r2SCAN+rVV10 gives CoK₂O₃ [Cm] an enthalpy of formation of -1.5 eV per atom.

r2SCAN+rVV10 gives cupric iodate [P2₁/m] an enthalpy of formation of -0.5 eV per atom. Measurements on Cu(IO3)2 (phase not stated) find a formation enthalpy of -0.4485 eV/atom (298 K).

r²SCAN gives La2AuN [P63/mmc] an enthalpy of formation of -1.1 eV per atom.

r²SCAN gives CsFeC₂O₆ [P-3] an enthalpy of formation of -1.6 eV per atom.

r²SCAN predicts that RhLaSi₂ [Cmcm] has an enthalpy of formation of -1.0 eV per atom.

GGA-PBE predicts that MnCa₂P₂ [Ibam] has an enthalpy of formation of -1.0 eV per atom.

r2SCAN+rVV10 gives silicon diarsenide [P-31m] an enthalpy of formation of 0.0 eV per atom. In experiments on SiAs2 (Pbam), the formation enthalpy is -11.1 kJ/mol (298 K, direct synthesis drop calorimetry).

r²SCAN predicts that Zr5ZnGe3 [P63/mcm] has an enthalpy of formation of -0.8 eV per atom.

r2SCAN+rVV10 gives BeZnMg₂Te₄ [I-4] an enthalpy of formation of -0.7 eV per atom.

r²SCAN gives Li2ZnGe [F-43m] an enthalpy of formation of -0.4 eV per atom.

r²SCAN gives LaRbI₂Br₂ [R-3m] an enthalpy of formation of -1.9 eV per atom.

r2SCAN+U predicts that Co₄CaBaO₇ [P1] has an enthalpy of formation of -1.8 eV per atom.

r²SCAN predicts that CsCuSe4 [P21] has an enthalpy of formation of -0.5 eV per atom.

r2SCAN+rVV10 predicts that PdBa₃Li [P6₃/mmc] has an enthalpy of formation of -0.2 eV per atom.

GGA-PBE gives LuSc(BO3)2 [R-3c] an enthalpy of formation of -3.0 eV per atom.

r²SCAN gives Lu₅NaC₂O₄ [Cmmm] an enthalpy of formation of -2.4 eV per atom.

r²SCAN gives NiHf₅TmTe₂ [Amm2] an enthalpy of formation of -0.6 eV per atom.

r²SCAN gives TcFeF₆ [R-3] an enthalpy of formation of -2.5 eV per atom.

r2SCAN+rVV10 predicts that K4CuInTe4 [I222] has an enthalpy of formation of -0.9 eV per atom.

r2SCAN+rVV10 gives Sr(OH)2·H2O [Pc] an enthalpy of formation of -1.6 eV per atom. As measured, Sr(OH)2(H2O) (Pmc21) has a formation enthalpy of -302.3 kcal/mol (298 K).

r²SCAN gives VCr₂S₄ [Cm] an enthalpy of formation of -1.1 eV per atom.

GGA-PBE predicts that WU₂ [P6/mmm] has an enthalpy of formation of 0.1 eV per atom.

r2SCAN+U predicts that Fe2P2O7 [P-1] has an enthalpy of formation of -2.2 eV per atom.

r2SCAN+rVV10 predicts that PbThF6 [P321] has an enthalpy of formation of -3.8 eV per atom.